With DFT (PBE), we obtain for rhombohedral ordered In1.5Al0.5O3 [R3] a lattice constant a of 5.392 Å, a lattice constant c of 14.26 Å, a density of 6.485 g/cm³, a mean distance to the nearest neighbour of 2.017 Å and a mean distance from In to its 6 nearest neighbours of 2.219 Å. With DFT-LDA, we obtain for monoclinic RuIr5 [C2/m] a lattice constant a of 4.652 Å, a lattice constant b of 8.062 Å, a lattice constant c of 4.651 Å, a density of 21.45 g/cm³, a mean distance to the nearest neighbour of 2.675 Å and a β of the conventional cell of 109.5 °. Calculations on cubic Fe6PtNi [Fm-3m] with DFT (PBE) yield a lattice constant a of 7.345 Å. With r2SCAN+D3(BJ), we obtain for As substituting for S (site 4 of 4) in Sn2S2SeTe [P1] (1 in 8) a lattice constant a of 3.836 Å, a lattice constant b of 6.793 Å, a lattice constant c of 12.58 Å, a mean distance from the doped site to its 3 nearest neighbours of 2.695 Å and a change in volume per atom of -0.433 %. Calculations on bixbyite In2O3 with r2SCAN meta-GGA yield a lattice constant a of 10.18 Å. Experiment gives it a = 10.117 Å (cubic bixbyite, single crystal, flux-grown). With DFT (PBEsol), we obtain for monoclinic FeNiB2 [C2/m] a lattice constant a of 7.253 Å, a lattice constant b of 2.821 Å and a lattice constant c of 6.052 Å. With DFT (PBE), we obtain for trigonal Cd2AsCl [P3m1] a lattice constant a of 4.513 Å, a lattice constant c of 7.075 Å, a density of 4.461 g/cm³, a mean distance to the nearest neighbour of 2.651 Å and a shortest distance between two atoms of 2.574 Å. With PBE+D3(BJ), we obtain for HfSn3Se8 [P2/m] a lattice constant a of 6.038 Å, a lattice constant b of 3.802 Å and a lattice constant c of 13.28 Å. With DFT (PBE), we obtain for MgHg2S2Se [P3m1] a lattice constant a of 4.253 Å, a lattice constant c of 10.31 Å, a density of 5.849 g/cm³, a mean distance to the nearest neighbour of 2.550 Å and a shortest distance between two atoms of 2.464 Å. Calculations on trigonal InGa2P3 [P3m1] with DFT (PBEsol) yield a lattice constant a of 3.947 Å and a lattice constant c of 9.700 Å. With DFT (PBEsol), we obtain for tetragonal CsCuZrN2 [P-4m2] a lattice constant a of 3.775 Å, a lattice constant c of 6.759 Å, a density of 5.442 g/cm³, a mean distance to the nearest neighbour of 2.309 Å and a mean distance from Cu to its 4 nearest neighbours of 2.121 Å. With DFT (PBE), we obtain for Zn substituting for Au in AuAg [R-3m] (12.5% Zn) a lattice constant a of 2.933 Å, a lattice constant c of 14.30 Å, a mean distance from the doped site to its 12 nearest neighbours of 2.912 Å and a change in volume per atom of -1.101 %. Calculations on a vanadium-for-Ta substitution (site 1 of 3) in triclinic Zr2Ta5C7 [P-1] (1 of 10 replaced) with DFT (PBEsol) yield a lattice constant a of 3.166 Å, a lattice constant b of 5.493 Å, a lattice constant c of 9.510 Å, a mean distance from the doped site to its 6 nearest neighbours of 2.213 Å and a change in volume per atom of -1.030 %. Calculations on monoclinic Sc5Al2N7 [C2/m] with r2SCAN meta-GGA yield a lattice constant a of 10.28 Å, a lattice constant b of 3.095 Å, a lattice constant c of 9.401 Å and a β of the conventional cell of 96.38 °. With r2SCAN meta-GGA, we obtain for rhombohedral V3MoO6 [R3] (remark: doubtful) a lattice constant a of 4.974 Å, a lattice constant c of 14.38 Å, a density of 5.576 g/cm³, a mean distance to the nearest neighbour of 1.973 Å and a mean distance from V to its 6 nearest neighbours of 2.016 Å. Calculations on trigonal TlIn2P3 [P3m1] with DFT (PBEsol) yield a lattice constant a of 4.188 Å, a lattice constant c of 10.26 Å, a density of 5.617 g/cm³, a mean distance to the nearest neighbour of 2.554 Å and a shortest distance between two atoms of 2.543 Å. With r2SCAN meta-GGA, we obtain for TiSi2-type TiGe2 a lattice constant a of 5.030 Å, a lattice constant b of 8.615 Å, a lattice constant c of 8.759 Å, a density of 6.760 g/cm³, a mean distance to the nearest neighbour of 2.623 Å and a shortest distance between two atoms of 2.623 Å. As measured, it has a = 8.611, b = 5.031, c = 8.789 Å (powder XRD, on the paper's own axes) and a density of 6.69 g/cm³ (TiSi2 type, X-ray). With DFT (PBEsol), we obtain for a Pb-for-Nb substitution (Pb_{Nb}) in tetragonal Ti2Nb2CN3 [I4/mmm] (1 of 8 replaced) a lattice constant a of 4.374 Å, a lattice constant c of 8.706 Å, a mean distance from the doped site to its 6 nearest neighbours of 2.274 Å and a change in volume per atom of 3.103 %. Calculations on Mn substituting for Mg (site 2 of 2) in Mg3FeB8 [Cmmm] (1 in 6) with DFT (PBE) yield a lattice constant a of 6.662 Å, a lattice constant b of 10.46 Å, a lattice constant c of 3.012 Å, a mean distance from the doped site to its 12 nearest neighbours of 2.378 Å and a change in volume per atom of -2.172 %. Calculations on WMoO4 [P-6m2] with PBE+D3(BJ) yield a lattice constant a of 2.823 Å and a lattice constant c of 10.00 Å. With PBE+D3(BJ), we obtain for monoclinic Hf3S5Se [Cm] a lattice constant a of 13.22 Å, a lattice constant b of 3.625 Å, a lattice constant c of 8.560 Å, a density of 6.481 g/cm³, a mean distance to the nearest neighbour of 2.546 Å and a β of the conventional cell of 104.6 °. Calculations on tetragonal MgGaN [P4/nmm] with DFT (PBEsol) yield a lattice constant a of 3.167 Å and a lattice constant c of 7.451 Å. Calculations on NiTi [P21/m] with DFT (PBEsol) yield a lattice constant a of 2.872 Å, a lattice constant b of 3.974 Å, a lattice constant c of 4.853 Å, a density of 6.679 g/cm³, a mean distance to the nearest neighbour of 2.509 Å and a β of the conventional cell of 106.9 °. When it is measured, a = 2.884, b = 4.11, c = 4.665 Å (10 K, powder neutron diffraction, on the paper's own axes) and the density is 6.45 g/cm³ (martensite, typical value for wire). With DFT (PBE), we obtain for a Sb-for-Si substitution (Sb_{Si}) in β-Si3N4 (1 of 12 replaced) a lattice constant a of 7.763 Å, a lattice constant c of 2.986 Å, a mean distance from the doped site to its 4 nearest neighbours of 2.051 Å and a change in volume per atom of 4.598 %. Calculations on Sn substituting for Ga in GaAl2P3 [Imm2] (under -2% of biaxial strain in the (100) plane ({110} on the underlying cubic axes), 1 in 5) with DFT (PBEsol) yield a lattice constant a of 3.785 Å, a lattice constant b of 3.986 Å, a lattice constant c of 16.04 Å, a mean distance from the doped site to its 4 nearest neighbours of 2.520 Å and a change in volume per atom of 1.813 %. With DFT (PBE), we obtain for monoclinic LiCoF4 [P2_1/c] (remark: not the ground state) a lattice constant a of 5.505 Å, a lattice constant b of 4.776 Å, a lattice constant c of 5.617 Å, a density of 3.503 g/cm³, a mean distance to the nearest neighbour of 1.924 Å and a β of the conventional cell of 114.4 °. Experimentally, it has a = 5.435, b = 4.653, c = 5.539 Å (170 K, neutron powder diffraction, on the paper's own axes). Calculations on hexagonal Ni7Si4 [P-6m2] with DFT (PBE) yield a lattice constant a of 3.862 Å and a lattice constant c of 9.847 Å. With DFT (PBE), we obtain for delafossite CuInO2 [R-3m] a lattice constant a of 3.360 Å and a lattice constant c of 17.47 Å. Experiment gives it a = 3.292, c = 17.388 Å (delafossite). Calculations on a P-for-S substitution (P_{S}) in zinc-blende ZnS (6.25% P doping) with DFT (PBE) yield a lattice constant a of 5.442 Å, a mean distance from the doped site to its 4 nearest neighbours of 2.317 Å and a change in volume per atom of 0.110 %. With DFT (PBEsol), we obtain for a Ge-for-Si substitution (Ge_{Si}) (next to 2 Co and 2 Ni) in orthorhombic Co3NiSi8 [Cmmm] (12.5% Ge doping) a lattice constant a of 7.585 Å, a lattice constant b of 10.71 Å, a lattice constant c of 3.779 Å, a mean distance from the doped site to its 4 nearest neighbours of 2.345 Å and a change in volume per atom of 1.847 %. Calculations on orthorhombic CdZn2S2Se [Imm2] with DFT (PBE) yield a lattice constant a of 3.995 Å, a lattice constant b of 4.025 Å and a lattice constant c of 17.26 Å. With DFT (PBE), we obtain for a Se-for-Sb substitution (Se_{Sb}) (site 1 of 2) in trigonal Al3As2Sb [P3m1] (16.7% Se doping) a lattice constant a of 4.143 Å, a lattice constant c of 20.56 Å, a mean distance from the doped site to its 4 nearest neighbours of 2.579 Å and a change in volume per atom of -0.859 %.